Within DFT (r2SCAN), trigonal tellurium is found to have an average volume per atom of 36.2 Å³ per atom. In experiments on it, the volume is 33.77 Å³/atom (diffraction).